Simulation summary

HSE06+D3(BJ) run on monoclinic SnPtS3Se [Cm] finished: calculated smallest direct gap = 2.070 eV, hole mass (harmonic mean over directions) = 0.749 m_e
v2-sregTM run on (0001)-oriented rhombohedral BiAs3 surface [R-3m], 3.7 Å film finished: calculated smallest direct gap = 1.002 eV
hybrid DFT (HSE06) run on (1 0 0)-oriented tetragonal AuAsO4 surface [I-4], 12.1 Å film finished: calculated smallest direct gap = 3.416 eV
HISS run on ZrS2 [P21/m], (100) surface, 9.6 Å film finished: calculated smallest direct gap = 2.418 eV
r2SCAN+D3(BJ) run on (1 0 0)-oriented tetragonal CaBiO2I surface [I4mm], 4.0 Å film finished: calculated smallest direct gap = 2.898 eV
DFT (LDA) run on Pb2SSe [I41/amd] finished: calculated smallest direct gap = 0.257 eV; vs observed: PbS0.5Se0.5 (alloy, Fm-3m): band gap = 0.33 eV (300 K)
sX-LDA run on (1 1 0)-oriented tetragonal Ag2SiAs2 surface [I-42d], 14.4 Å film finished: calculated smallest direct gap = 1.356 eV
hybrid DFT (HSE06) run on HfZr2SiC4 [P3m1], (11-20) surface, 5.2 Å film finished: calculated smallest direct gap = 0.683 eV